## cubic SrVO3 (Pm-3m), spins alternating (001) planes
DFT-PBEsol results
V/N: 11.1 Å^3/atom
measured: SrVO3 (Pm-3m): volume 11.33 Å³/atom (diffraction)

## kesterite Cu2ZnSnS4, uniaxially strained by +0.5% along [001]
DFT-PBE results
strain energy Es: 0.079 meV/atom
axial stress under uniaxial loading (tensile positive): 0.248 GPa

## tetragonal Al5PAs4 (I-4m2)
LAK results
theoretical smallest direct gap: 2.292 eV

## zincblende InSb (F-43m), uniaxially strained by +2% along [110]
DFT-PBE results
strain energy Es: 2.214 meV/atom
axial stress under uniaxial loading (tensile positive): 0.990 GPa

## orthorhombic AlPS4 (I222), (001) in-plane biaxial strain of +0.8%
rev-vdW-DF2 results
V/N: 24.2 Å^3/atom
measured: unstrained AlPS4 (P222): volume 23.99 Å³/atom (diffraction)

## trigonal MgCdZn2S4 (P3m1), +2% biaxial (0001) strain at constant perpendicular cell length
DFT-PBEsol results
lowest zone-center optical phonon frequency (negative if imaginary): 43.81 cm⁻¹

## NbW3Se8 (Imm2)
PBE+D3(BJ) results
first-shell W bond distance (max.): 2.546 Å

## trigonal SnGe3 (P3m1), shear strain of +1.5% between the [1-100] and [11-20] directions
GFN1-xTB (tight binding) results
lowest zone-center optical phonon frequency (negative if imaginary): 28.53 cm⁻¹

## 1T-HfSe2, (0001) in-plane biaxial strain of -1.5%
r2SCAN0 results
theoretical smallest direct gap: 2.907 eV
measured: unstrained HfSe2 (1T, P-3m1): smallest direct gap 2.02 eV (reflectivity)

## tetragonal KLaZr2O6 (I-42m), (001) in-plane biaxial strain of -2.4%
DFT-r2SCAN results
conduction-band effective mass: 1.20 m_e

## orthorhombic Ti2V2Si3Hf (Pmmm)
r2SCAN+rVV10 results
theoretical bandgap: 0.00 eV

## Ag3VO4 (C2/c), -1.5% biaxial strain in the (001) plane
DFT-HSE06 results
theoretical bandgap: 2.05 eV

## hexagonal LiO, (0001) in-plane biaxial strain of +1.5%
PET-OMat-S (machine-learned potential) results
strain energy Es: 2.482 meV/atom
average in-plane stress (σxx + σyy)/2 (tensile > 0): 3.116 GPa

## trigonal CuAlNF (P3m1)
BLYP results
enthalpy of formation: -1.48 eV/atom

## hexagonal Au2V3S6Te (P-62m)
DFT-PBEsol results
theoretical bandgap: 0.00 eV

## trigonal Ge5Si3 (P3m1), uniaxially strained by -1.2% along [0001]
GFN1-xTB (tight binding) results
V/N: 23.2 Å^3/atom

## K2PbSiO4 (Pmmm)
PBE+D3 results
DOS near EF (about ±0.2 eV): 0.256 states/eV per atom

## rhombohedral Ga6AlP3As4 (R3m), (0001) in-plane biaxial strain of +2%
DFT-PBEsol results
conduction-band effective mass: 0.16 m_e

## tetragonal KGdIr2Se6 (P4/mmm)
DFT-PBE results
V/N: 23.9 Å^3/atom

## triclinic MgH2MoO5 (P-1)
DFT-PBE results
unit-cell edge length a: 5.743 Å
lattice parameter b: 5.866 Å
c: 6.999 Å
mass per unit volume: 3.050 g cm⁻³
nearest-neighbor distance averaged over all atoms: 1.542 Å
shortest Mg–X distance (X in the first shell): 2.061 Å
measured: a = 5.662, b = 5.861, c = 6.869 Å (diffraction, on the paper's own axes)

## trigonal ZrHfS3Se (P3m1)
PBE+D3(BJ) results
mass per unit volume: 5.520 g cm⁻³
nearest-neighbor distance averaged over all atoms: 2.568 Å
unit-cell edge length a: 3.644 Å
c: 11.63 Å
average distance from the Hf site to its 6 nearest neighbors: 2.599 Å

## trigonal CaH2O2 (P-3m1)
DFT-HSE06 results
theoretical smallest direct gap: 6.011 eV

## rhombohedral NaBiS2 (R-3m), uniaxially strained by +1% along [11-20]
DFT-r2SCAN results
theoretical bandgap: 1.75 eV
measured: NaBiS2 (alloy, Fm-3m): band gap 1.4 eV (nanostructure, optical absorption)

## trigonal CuInO2 (P3m1), at 4 gigapascals
DFT-PBE results
DOS near EF (about ±0.2 eV): 0.429 states/eV per atom
⟨vF⟩: 1.944 10⁵ m/s